Simulation summary

| Compound | Space group | Case | Theory | Remark | Volume [Å³ per atom] | experiment |
|---|---|---|---|---|---|---|
| ramsdellite TiO2 | - | at 5 GPa | HSE06 | - | 10.8 | TiO2 (Pnma) at ambient pressure: volume = 11.43 Å³/atom (diffraction) |
| MgZnSnO4 | Imma | - | r2SCAN | - | 11.5 | - |
| NiAlIn | F-43m | - | LDA | - | 16.5 | - |
| K2PtS2 | Immm | +1% biaxial strain in the (010) plane | r2SCAN | - | 24.5 | unstrained K2PtS2 (Immm): volume = 23.82 Å³/atom (diffraction) |
| RbCaSbCl6 | P312 | - | HISS+SOC | - | 34.4 | - |
| herzenbergite (SnS) | - | - | vdW-DF3-opt1 | doubtful: it relaxed to a cell whose proportions differ from the given one's by over 8% | 24.2 | volume = 24.31 Å³/atom (diffraction) |
| Mg4CuZn | I422 | - | PET-OMat-S (machine-learned potential) | - | 18.9 | - |
| Pt6AuAs | Fm-3m | - | r2SCAN | - | 15.7 | - |
| LaIn4AgS8 | R3m | - | HSE06 | - | 24.4 | - |
| CdHg2Zn3Te6 | P3m1 | - | PBEsol | - | 31.1 | - |
| Sr3SeTe2 | Immm | - | PET-OMat-S (machine-learned potential) | - | 35.8 | - |
| rocksalt GaAs | Fm-3m | - | r2SCAN | - | 18.9 | GaAs (F-43m): volume = 22.59 Å³/atom (diffraction) |
| TiNbGaAl | Pmmm | - | TPSS | - | 15.9 | - |
| Ga2AlAs3 | P63mc | - | AM05 | - | 22.9 | - |
| La2FeZnO6 | R-3 | at 20 GPa | r2SCAN | doubtful | 10.9 | - |
| MgCuPtAl | F-43m | - | rVV10 | - | 14.9 | - |
| MgCd4S2Se3 | Imm2 | +3% biaxial strain in the (001) plane | r2SCAN | - | 27.2 | - |
| CdHg3Te4 | P-4m2 | - | N12 | - | 35.2 | - |
| NiAs-type NbS | P63/mmc | +1% uniaxial strain along [1-100] | HSE06 | - | 15.3 | unstrained NbS (P63/mmc): volume = 15.42 Å³/atom (diffraction) |
| CrB4 | Immm | - | PBEsol | - | 7.3 | volume = 7.48 Å³/atom (293 K, diffraction) |
| CaPt3P | I4mm | - | rev-vdW-DF2 | - | 17.5 | - |
| TiPtRu2 | P4/mmm | - | HSE06 | - | 14.1 | - |
| B2NP | R3m | +4.5% biaxial strain in the (10-10) plane | HSE06 | - | 9.3 | - |
| chalcostibite CuSbS2 | Pnma | - | HSE06 | - | 21.0 | volume = 20.70 Å³/atom (diffraction) |